{"formula": "Bi4As2Se3", "sg": "P-3m1", "case": "Mg on Bi's site", "xc": "a hydrogen-like model (on r2SCAN+rVV10's band mass)", "remark": "a hydrogen-like estimate", "distance of the deepest charge transition level from the closer band edge [eV]": 0.00, "Mg acceptor binding energy measured from the VBM [eV]": 0.00}
{"formula": "AgSc7Hf16N16", "sg": "Fmmm", "xc": "PBEsol", "shear modulus of elasticity [GPa]": 103, "modulus of elasticity [GPa]": 258}
{"formula": "ZrVO4", "sg": "P2/c", "xc": "HSE06", "calculated bandgap [eV]": 2.36}
{"formula": "Al2RuO6", "sg": "P42/mnm", "xc": "r²SCAN", "net magnetic moment μ [μ_B/atom]": 0.22}
{"formula": "W2CoB2", "sg": "Immm", "xc": "r²SCAN", "volume per atom [Å^3/atom]": 10.2, "lab value": "volume = 10.26 Å³/atom (diffraction)"}
{"formula": "BeHf6N4", "sg": "Cmcm", "xc": "r²SCAN", "E_surf for the lowest-energy termination of the most easily formed face [J/m2]": 2.33}
{"formula": "Zn16CrHf7O32", "sg": "C2/m", "xc": "r²SCAN", "remark": "the magnetic order is undecided", "maximum local moment m_max [Bohr magnetons]": 1.76, "saturation magnetisation μ_0M_s [T]": 0.03, "E(lowest non-FM order) − E(FM) [meV per magnetic atom]": 0.0}
{"formula": "Ba16Zr3Ti12ReO48", "sg": "R3m", "xc": "r²SCAN", "mass density [g/cm³]": 6.21, "energy above the convex hull of competing phases [meV atom⁻¹]": 3, "energy of cohesion [eV per atom]": 6.50}